Simulation summary

Formula, Space group, System, measured, Theory, Calculated E_gap [eV]
CaF2, Pmc21, "(010) surface, 16.7 Å film", bulk CaF2 (Fm-3m): band gap = 12.6 eV, HSE06@PBE, 8.0
TiNbO4, -, "(100) film, thickness ≈ 10 Å, indexed as {110} in the underlying tetragonal cell, S substituted for the outermost O", -, PBEsol+U, 0.0
alpha-cristobalite SiO2, P43212, "(001) surface, 12.0 Å film", bulk SiO2 (amorphous): band gap = 8.8 eV (photoconductivity threshold taken as the gap), HSE06@PBE, 5.8
rock-salt BaS, Fm-3m, "(110) surface, 13.3 Å film", bulk BaS (Fm-3m): band gap = 3.78 eV, PBE0@PBE, 3.5
MgCl2, Pmma, "sheet, 1 layer", bulk MgCl2 (R-3m): band gap = 7.5 eV (estimated from Cl K X-ray emission and absorption spectra), rev-vdW-DF2, 4.5
CuPt-ordered InGaSb2, -, -, "Ga0.5In0.5Sb (alloy, F-43m): band gap = 0.34 eV", HSEsol, 0.0
InGaAl3Sb5, Cm, -, -, HSE06@PBE, 1.2
MgCdTe2(11-20) surface, P3m1, 4.5 Å thick layer, -, HSE06@PBE, 3.4
YScAlN3(11-20) surface, P3m1, 6.3 Å thick layer, -, DFT-LDA, 1.3
α-PbF2(0 1 0) surface, Pnma, 7.7 Å thick layer, bulk PbF2 (phase not stated): band gap = 5.8 eV (300 K), r2SCAN meta-GGA, 4.9
beta-Si3N4, P63/m, "(0001) surface, 7.3 Å film", bulk Si3N4 (amorphous): band gap = 5.0 eV (298 K), DFT (PBE), 1.9
NiGe, Pmmn, "(010) surface, 5.0 Å film", -, DFT (PBEsol), 0.0
α-GeSe, -, -, "band gap = 1.0 eV (single crystal, optical absorption)", DFT (PBE), 0.6
NiAl(11-20) surface, R-3m, 8.1 Å thick layer, "bulk NiAl (CsCl structure, Pm-3m): band gap = 0 eV (metallic, no gap)", DFT-LDA, 0.0
PbSnSSe(11-20) surface, P3m1, 8.2 Å thick layer, -, DFT (PBEsol), 0.6
CsAlBr4, Pnma, -, -, DFT (PBE), 4.2
CuPt-ordered InGaP2(11-20) surface, R3m, 4.0 Å thick layer, "bulk Ga0.5In0.5P (CuPt-ordered, R3m): band gap = 1.85 eV (298 K, ordered alloy, smallest gap observed)", HSE06@PBE, 2.5
ZrSeS2, Pm, -, -, rev-vdW-DF2, 0.7
KO3Cl phase II(11-20) surface, R3m, 17.1 Å thick layer, bulk KO3Cl (P21/m): band gap = 8.0 eV (reflection and photoemission yield spectra), optB86b-vdW, 5.0
CsRbI2, -, "(11-20) film, t_film ≈ 11 Å, surface ∥ parent {110}_cubic", -, HSE06 hybrid DFT, 4.4
SiC(10-10) surface, P6_3/mmc, 12.5 Å thick layer, "bulk SiC (6H): band gap = 3.0 eV (indirect, approximate)", PW91, 0.0
Ca2TiSnO6, P4/mmm, -, -, WC, 2.9
Nb2CN, Imm2, "(100) surface, 4.5 Å film", -, DFT (PBEsol), 0.0
Cd3HgS2Se2, Cm, "(010) surface, 4.3 Å film", -, PBE+D3, 2.1